wurtzite ZnSe (P63mc) (+2% uniaxial strain along [1-100]) was studied in r²SCAN, where its atomic volume equals 22.9 Å^3/atom. In experiments on unstrained ZnSe (P63mc), the volume is 22.39 Å³/atom (diffraction).